{"compound": "Ni", "space_group": "Fm-3m", "system": "(110) surface, 9.8 Å film", "lab value": "Ni (Fm-3m): mean surface energy = 2.28 J/m²", "method": "EAM (force field)", "specific surface energy [J/m²]": 1.98}
{"compound": "rock-salt SnSe(001) surface", "space_group": "Fm-3m, no. 225", "system": "12.1 Å thick film", "lab value": "bulk SnSe (orthorhombic GeS type, Pnma): band gap = 0.9 eV", "method": "GGA-PBE", "calculated band-gap energy [eV]": 0.51}
{"compound": "CdHgTe2", "space_group": "R3m", "method": "PBE+D3(BJ)", "remark": "doubtful: the gap is so narrow that the bands may be crossed or inverted", "calculated minimum direct energy gap [eV]": 0.053}
{"compound": "cubic perovskite RbMgF3", "space_group": "Pm-3m, no. 221", "system": "neutral rubidium monovacancy (VRb), 35-atom supercell", "method": "GGA-PBE", "total magnetization of the cell [μB]": 1, "maximum site-projected spin moment [μB]": 0.055}
{"compound": "MgO", "space_group": "Fm-3m", "system": "(110) surface, 9.0 Å film", "lab value": "MgO (Fm-3m): mean surface energy = 1 J/m² (298 K, in vacuum or inert gas)", "method": "PBEsol+D3(BJ)", "specific surface energy [J/m²]": 3.04}
{"compound": "HfSiC2(11-20) surface", "space_group": "R3m, no. 160", "system": "9.9 Å thick film", "method": "r²SCAN", "E_vac − E_CBM [eV]": 2.77}
{"compound": "Rb2WCl6", "space_group": "Fm-3m, no. 225", "system": "neutral tungsten monovacancy (VW), 36-atom supercell", "method": "GGA-PBE", "remark": "doubtful", "DOS within ~0.4 eV of E_F [states/eV per atom]": 0.495}
{"compound": "Te", "system": "(100) film, about 11 Å thick, with Se for the outermost Te", "method": "WC", "remark": "doubtful", "workfunction [eV]": 5.02}
{"compound": "α-Ta2C(10-10) surface", "system": "10.7 Å thick film", "method": "GGA-PBEsol", "mean nearest-neighbour distance [Å]": 2.145, "slab thickness between the outermost nuclei [Å]": 9.379, "smallest interatomic separation [Å]": 2.091}
{"compound": "C54-TiSi2(001) surface", "system": "8.6 Å thick film", "lab value": "TiSi2 (Fddd): work function = 3.95 eV", "method": "GGA-PBE", "workfunction [eV]": 3.67}
{"compound": "laitakarite (Bi4Se3)", "space_group": "R-3m, no. 166", "system": "neutral bismuth monovacancy (VBi) (next to 6 Se), 28-atom supercell", "method": "HSE03", "calculated maximum gap around the Fermi energy [eV]": 0.383, "calculated electronic gap between occupied and empty levels [eV]": 0.000}
{"compound": "HfZrTiN3", "space_group": "P3m1", "system": "O substituting for N (next to 3 Hf and 3 Zr), 1 in 12", "method": "GGA-PBEsol", "DOS within ~0.4 eV of E_F [states/eV per atom]": 0.355}
{"compound": "Al2GaP3", "space_group": "P3m1", "system": "neutral Ga-on-P antisite (next to 1 Al and 3 Ga), 24-atom cell", "method": "GGA-PBE", "calculated maximum gap around the Fermi energy [eV]": 0.246, "calculated electronic gap between occupied and empty levels [eV]": 0.000}
{"compound": "Li2HfMoO6", "space_group": "R3, no. 146", "system": "vanadium substituting for molybdenum, 1/4 substitution", "method": "GGA-PBE", "total magnetization of the cell [μB]": 0.999, "maximum site-projected spin moment [μB]": 0.185}
{"compound": "MoN", "space_group": "P63/mmc, no. 194", "method": "vdW-DF-cx", "DOS within ~0.4 eV of E_F [states/eV per atom]": 0.445}
{"compound": "LiMg2Pt(110) surface", "space_group": "Fm-3m, no. 225", "system": "6.8 Å thick film", "method": "GGA-PBE", "workfunction [eV]": 3.84}